Calculated properties

At the PBE level, D019 MoRh₃ shows a formation energy from the elements of -0.26 eV per atom.
At the r2SCAN level, WMo₂N₃ (tungsten molybdenum nitride) (space group Cmc2₁) (at 5 GPa) shows an electronic DOS in a window of about ±0.4 eV centered on the Fermi energy of 0.440 states/eV per atom.
At the PBEsol level, Rb₂SeCl₃I₃ (space group R3m) (at 2 GPa) shows a cell parameter a of 7.427 angstrom, a length of lattice vector c of 17.49 angstrom, a density of 4.393 g/cm3 and a mean nearest-neighbor separation of 2.795 angstrom.
According to PBEsol, ordered Sn₀.₅Si₀.₅O₂ (space group I4̄) (-0.5% biaxial strain in the (110) plane) (remark: doubtful) has a directionally averaged hole effective mass (harmonic mean) of 4.397 m_e.
At the PBE level, ZrSi₅C₆ (space group P3m1) shows a directionally averaged hole effective mass (harmonic mean) of 0.299 m_e.
At the PBEsol level, Sc₂AlN₃ (scandium aluminum nitride) (space group Immm) shows a cell parameter a of 3.061 angstrom, a b-axis lattice constant of 4.419 angstrom, a length of lattice vector c of 9.157 angstrom, a density of 4.261 g/cm3 and a mean nearest-neighbor separation of 2.126 angstrom.
At the PBEsol level, SrPbTi₂O₆ (strontium lead titanium oxide) (space group I4̄2m) shows a formation energy from the elements of -2.79 eV per atom.
At the PBEsol level, Sc4AlN5 (space group R-3m) (+3.6% shear strain between [11-20] and [0001]) shows a mean nearest-neighbor separation of 2.153 angstrom, a minimum first-shell coordination distance d_min of N of 2.070 angstrom and a largest N–ligand distance in the first coordination shell of 2.248 angstrom.
According to PBE, ScAlN2 (space group P4/mmm) (+1% biaxial strain in the (001) plane) (remark: doubtful) has a low-frequency dielectric constant of 173.8.
According to PET-MAD-S 1.6+D3(BJ) (machine-learned potential), LiGaAsCl (space group I2₁2₁2₁) (-2% biaxial strain in the (010) plane) (remark: without LO-TO splitting) has a highest optical phonon frequency at Γ of 356 cm⁻¹.
At the LDA (VWN) level, MoAg intermetallic (space group P6̄m2) (on the lattice of CoAg) shows an electronic DOS in a window of about ±0.2 eV centered on the Fermi energy of 0.655 states/eV per atom and a ⟨v_F⟩ of 6.279 10⁵ m/s.
As measured, Ru (P63/mmc) has a volume of 13.55 Å³/atom (diffraction). At the r2SCAN level, face-centered cubic Ru shows a mean atomic volume of 13.6 Å^3/atom.
According to MACE-MPA-0 (machine-learned potential), La₃Sn intermetallic (space group Pm3̄m) has a longitudinal wave velocity of the polycrystalline aggregate of 3.180 km/s, an aggregate shear-wave velocity V_S of 1.840 km/s and a Debye temperature from elastic constants of 191.3 K.
At the PBEsol level, Pb2ZrGeO6 (space group Amm2) (-1.2% biaxial strain in the (100) plane) shows a low-frequency dielectric constant of 71.2.
According to LDA, ordered GeS₀.₂₅Se₀.₅Te₀.₂₅ (space group Pm) (-2% uniaxial strain along [010]) has a calculated E_gap of 0.56 eV.
According to PET-OMat-S (machine-learned potential), Au₂ZnSnS₄ (gold zinc tin sulfide) (space group I4̄2m) has a formation energy from the elements of -0.24 eV per atom.
According to LAK, GeGa2Te4 (space group R3m) (+1.6% biaxial strain in the (0001) plane) has a calculated E_gap of 0.00 eV.
When Bi2SeTe2 (R-3m) is measured, the band gap is 0.29 eV (maximum of Bi2Te3-Bi2Se3 alloy series, near this composition). According to HSE06@PBE, Bi₂SeTe₂ (space group R3m) has a calculated E_gap of 0.75 eV.
At the LDA level, ordered Al₀.₅Ga₀.₅Sb (space group P3m1) shows a calculated E_gap of 0.23 eV.
According to PBEsol, CuInSSe (space group Cc) has a density of 5.366 g/cm3, a mean nearest-neighbor separation of 2.362 angstrom, a cell parameter a of 7.952 angstrom, a b-axis lattice constant of 7.958 angstrom, a length of lattice vector c of 6.918 angstrom and a ∠(a, c) of the conventional cell of 125.1 degrees.
According to PBE, ordered Ta₀.₅Nb₀.₅W (space group P2/m) (-1% biaxial strain in the (001) plane) has an electronic DOS in a window of about ±0.2 eV centered on the Fermi energy of 0.666 states/eV per atom.
At the PBEsol level, SrPdCdGa₂ intermetallic (space group P4/nmm) (remark: doubtful: the k-mesh, or the interpolation on it, may be too coarse) shows an electronic DOS in a window of about ±0.2 eV centered on the Fermi energy of 0.492 states/eV per atom.
As measured, unstrained Sr2Ta2O7 (Cmcm) has a band gap of 4.5 eV. At the HSE06@PBE level, Sr2Ta2O7 (space group Fd-3m) (on the lattice of Ca2Ta2O7) shows a calculated E_gap of 3.55 eV.
At the r2SCAN level, Cs₄CdNi₃F₁₂ (cesium cadmium nickel fluoride) (space group R3̄m) (+2.4% biaxial strain in the (0001) plane) shows a highest spin magnetic moment among all atomic sites of 1.750 Bohr magnetons, a strain-induced change in total energy of 4.600 meV atom⁻¹ and an average in-plane stress (tensile positive) of 2.067 GPa.